Simulation summary

According to DFT (r2SCAN), a (3 2 1)-oriented surface of Ni₃Si (Pm-3n, no. 223) (NSP calculation) has a WF of 4.80 eV.
At the r2SCAN+rVV10 level, a (0 1 0)-oriented surface of SrPd₂Sn₄ (Cmcm, no. 63) shows a WF of 4.35 eV.
According to DFT (r2SCAN), a (21-30)-oriented surface of Hf₂MoAl₃ (P6₃/mmc, no. 194) has a WF of 4.03 eV.
According to DFT (LDA), a (0 0 1)-oriented surface of NdFeGe₂ (P2₁/m, no. 11) (NSP calculation) has a WF of 4.53 eV.
According to DFT (r2SCAN), the (113) surface of SrAu3Ga4 (P4/mmm) has a WF of 3.73 eV.
According to r2SCAN+rVV10, a (4 0 -1)-oriented surface of Y₆C₂N (C2/m, no. 12) has a WF of 3.26 eV.
According to DFT (r2SCAN), a (3 3 2)-oriented surface of Nb₂Si (I4/mcm, no. 140) has a WF of 4.19 eV.
According to DFT (r2SCAN), a (2 1 1)-oriented surface of VRh₄Pt₄ (I4/mmm, no. 139) has a WF of 4.79 eV.
At the DFT (r2SCAN) level, a (11-22)-oriented surface of HfTa₂ (P6₃/mmc, no. 194) shows a WF of 3.88 eV.
At the DFT-PBEsol level, a (1 0 0)-oriented surface of Pd₃AgBi (P2₁/m, no. 11) shows a WF of 4.47 eV.
According to DFT (r2SCAN), a (1 3 1)-oriented surface of Ti₄AgIn (Cmmm, no. 65) has a WF of 4.41 eV.
According to DFT (r2SCAN), the (111) surface of PaRhAl5 (P4/mmm) has a WF of 3.91 eV.
According to DFT (r2SCAN), a (1 1 2)-oriented surface of Ca₂PdGa₇ (P-4m2, no. 115) has a WF of 3.98 eV.
At the DFT (r2SCAN) level, a (0 0 1)-oriented surface of Fe₅Al₆ (Immm, no. 71) shows a WF of 4.41 eV.
At the DFT (r2SCAN) level, a (1 1 0)-oriented surface of Zr₃Sb (I-4, no. 82) shows a WF of 3.40 eV.
According to r2SCAN+rVV10, a (1 0 0)-oriented surface of cubic Ti₂C has a WF of 3.90 eV.
According to DFT (r2SCAN), the (110) surface of Al (Fm-3m) has a WF of 4.02 eV. When it is measured, the work function is 4.28 eV (fcc, (110) face).
At the DFT-PBEsol level, a (1 1 0)-oriented surface of Pr₂PdGa₇ (P-4m2, no. 115) shows a WF of 3.84 eV.
At the DFT (r2SCAN) level, a (2 1 0)-oriented surface of V₃P (P4₂/n, no. 86) shows a WF of 3.92 eV.
At the DFT (r2SCAN) level, a (1 1 1)-oriented surface of Zr₃O (Cmmm, no. 65) shows a WF of 3.48 eV.
At the DFT (r2SCAN) level, a (0 2 1)-oriented surface of InTe₂ (Cmcm, no. 63) shows a WF of 5.25 eV.
At the DFT (r2SCAN) level, the (112) surface of Ba5Ga2Bi (I4/mcm) shows a WF of 2.05 eV.
At the DFT (r2SCAN) level, a (10-10)-oriented surface of Ti₃SnC₂ MAX phase (P6₃/mmc, no. 194) shows a WF of 3.90 eV.
According to DFT (r2SCAN), a (01-12)-oriented surface of Zr₅In₂C₃ (R-3m, no. 166) has a WF of 3.61 eV.
According to DFT (r2SCAN), a (2 0 -1)-oriented surface of Tb₂NiSi₂ (C2/m, no. 12) (NSP calculation) has a WF of 2.69 eV.
According to DFT (r2SCAN), a (0 1 0)-oriented surface of ordered LiMg₀.₂₅Hg₀.₇₅ (Immm, no. 71) has a WF of 3.49 eV.
At the DFT (r2SCAN) level, a (3 3 1)-oriented surface of ScRu₂Al (Fm-3m, no. 225) shows a WF of 4.10 eV.
According to DFT (r2SCAN), a (1 1 0)-oriented surface of VMo₄Si₃ (I4/mcm, no. 140) has a WF of 4.79 eV.
At the r2SCAN+rVV10 level, a (11-20)-oriented surface of Ag₃SnTe₃ (R-3, no. 148) shows a WF of 4.95 eV.
At the r2SCAN+rVV10 level, the (010) surface of TaRu2 (Pnma) shows a WF of 4.66 eV.
According to r2SCAN+rVV10, a (4 0 -1)-oriented surface of LiTi₂S₄ (C2/m, no. 12) has a WF of 5.28 eV.
According to DFT (r2SCAN), a (2 1 3)-oriented surface of MnPd₂Ag (I4/mmm, no. 139) has a WF of 4.41 eV.